Calculated properties

Formula & Symmetry & Case & experimental value & Method & Remark & Result \\
\hline
TaMo3S5Se3 & P3m1 & +3% biaxial strain in the (0001) plane & - & rev-vdW-DF2 & - & volume 20.1 Å³/atom \\
Ga2 In1 N3 & R3 & - & - & PBEsol & - & volume 12.7 Å³/atom \\
Al1 Cu1 Se4 Si1 & Ama2 & - & - & PBEsol & doubtful & density of states within about 0.4 eV of the Fermi level 0.285 states/eV per atom \\
AlP & F-43m & on the lattice of AlAs & unstrained AlP (F-43m): band gap = 2.45 eV (300 K, indirect absorption edge) & PBE0 & - & calculated band gap 3.26 eV \\
ordered Zr0.5Ti0.5WSi2 & Pmm2 & at 4 GPa & - & LDA & - & volume 14.7 Å³/atom \\
BN & P-6m2 & - & - & GFN1-xTB (tight binding) & - & lowest optical phonon at the zone centre (negative if imaginary) 10.22 cm⁻¹ \\
ordered Zr0.5Ti0.5Se2 & Pmmn & - & - & PBEsol0 & - & calculated smallest direct gap 1.600 eV \\
ordered Hf0.25Zr0.25Ti0.5O2 & P2 & - & - & r2SCAN & - & formation energy -3.56 eV/atom \\